Calculated properties

Within DFT (PBEsol), SiGe (P-3m1) (remark: doubtful: the gap is so narrow that the bands may be crossed or inverted) is found to have a calculated smallest direct gap of 0.265 eV.

Within DFT (PBEsol), cubic Cu<sub>3</sub>TaSe<sub>4</sub> (No. 215) is found to have a formation energy of -0.48 eV/atom.

Within DFT (r2SCAN), Al8P3As5 (Cm) (Cm order with 33% unlike pairs) (remark: doubtful: it includes the strain energy of another functional's geometry) is found to have an energy relative to the Cm order with 46% unlike pairs of -0.005 meV/atom.

Within DFT (PBE), MnP-type NiSi (under uniaxial strain of +2.4% in the [001] direction, other dimensions fixed) is found to have a mean distance to the nearest neighbour of 2.299 Å, a shortest distance from Ni to its first shell of neighbours of 2.299 Å and a longest distance from Ni to its first shell of neighbours of 2.763 Å.

Within DFT (PBEsol), Fe3CoNi8 (Pmmm) (-2.25% biaxial strain in the (100) plane) is found to have a volume of 10.4 Å³/atom.

Within SCC-DFTB (tight binding), hcp Ag (P63/mmc) (-1% uniaxial strain along [0001]) is found to have a lowest optical phonon at the zone centre (negative if imaginary) of 40.27 cm⁻¹.

MoAg (R-3m) was studied in EAM (force field) (remark: without LO-TO splitting), where its highest zone-center phonon frequency equals 191 cm-1.

Within DFT (LDA), orthorhombic CoNiGe<sub>2</sub> (No. 31) (+1% isotropic strain within the (001) plane) is found to have a density of states within about 0.2 eV of the Fermi level of 0.373 states/eV per atom, an energy relative to the unstrained cell of 2.250 meV/atom and a mean in-plane stress, positive in tension of 2.750 GPa.

tetragonal ordered Ba<sub>0.8</sub>Ca<sub>0.2</sub>SnO<sub>3</sub> (No. 123) was studied in LAK (remark: doubtful: it includes the strain energy of another functional's geometry), where its formation energy equals -2.50 eV/atom.

trigonal Hf<sub>2</sub>ZrMoN<sub>4</sub> (No. 156) (+0.8% [11-20] uniaxial strain) was studied in DFT (PBEsol), where its volume equals 11.4 Å³/atom.

zinc-blende AlAs (No. 216) (at a pressure of 6 GPa) was studied in GW (G0W0 from LDA), where its calculated band gap equals 1.87 eV. In experiments on AlAs (zinc blende, F-43m) at ambient pressure, the band gap is 2.15 eV (300 K, indirect).

Within DFT (PBEsol), Zr2CoNiSi4 (Pm) (+0.75% biaxial strain in the (001) plane) is found to have a volume of 14.7 Å³/atom.

Within DFT (r2SCAN), Bi2V2O7 (Fd-3m) is found to have a net magnetic moment of 0.18 μB/atom.

Within DFT (r2SCAN), hexagonal CrCuAs (No. 189) (remark: not the ground state) is found to have a density of states within about 0.2 eV of the Fermi level of 0.262 states/eV per atom, a spin polarisation near the Fermi level of 97.95 % and a largest spin moment on one atom of 3.675 μB.

zinc-blende HfC was studied in PW91 (remark: without LO-TO splitting), where its highest zone-center phonon frequency equals 542 cm-1.

Within GLLB-SC, chalcopyrite CuGaTe2 (I-42d) is found to have a calculated band gap of 1.02 eV. When it is measured, the band gap is 1.2 eV.